First-principles data

In3Ga2P5 [I-4m2, No. 119] by DFT-PBEsol → V/N 23.2 A^3/atom
Au2TaSe [R-3m, No. 166] by DFT-PBEsol → V/N 19.9 A^3/atom
Zr2Ti2Ru3N7 [R3m, No. 160], biaxial ε_∥ = -1%, (0001) plane by DFT-HSE06 → V/N 10.0 A^3/atom
ZnS2C2Se6F6 [R-3, No. 148], P = 4 GPa by rev-vdW-DF2 → V/N 17.0 A^3/atom
Rb2LiAuH6 [I4/mmm, No. 139] by PET-OMat-S (machine-learned potential) → V/N 16.6 A^3/atom
orthorhombic tungstia [Pbcn, No. 60], biaxial ε_∥ = -2%, (001) plane by DFT-PBEsol → V/N 13.5 A^3/atom; vs measured: unstrained WO3 (P21/c): volume 13.24 Å³/atom (diffraction)
MgMnCu4Zn2 [P4/mmm, No. 123] by PET-OMat-S (machine-learned potential) → V/N 13.4 A^3/atom
cubic strontium tin oxide, biaxial ε_∥ = -1.5%, (111) plane by BLYP+D3(BJ) → V/N 13.8 A^3/atom; vs measured: unstrained SrSnO3 (Pnma): volume 13.13 Å³/atom (diffraction)
Li2HgSnS2Te2 [C2, No. 5] by DFT-PBEsol → V/N 27.0 A^3/atom
In4AlP4Sb [Imm2] by LAK → V/N 27.2 A^3/atom
GdCdAsO [P4/nmm, No. 129] by PET-OMat-S (machine-learned potential) → V/N 19.8 A^3/atom
lithium iodide [P63/mmc, No. 194] by PET-OMAD-S+D3(BJ) (machine-learned potential) → V/N 23.7 A^3/atom; vs measured: LiI (Fm-3m): volume 27.00 Å³/atom (diffraction)
TaNbAu8Ag2 [P4/mmm, No. 123] by DFT-PBEsol → V/N 16.9 A^3/atom
CsTlRuBr6 [P4/nmm, No. 129] by DFT-PBEsol → V/N 30.3 A^3/atom
FeMn [R-3m, No. 166] by DFT-r2SCAN (remark: not the ground state; doubtful) → V/N 10.2 A^3/atom
CaClI [C2/m, No. 12] by vdW-DF2 → V/N 36.5 A^3/atom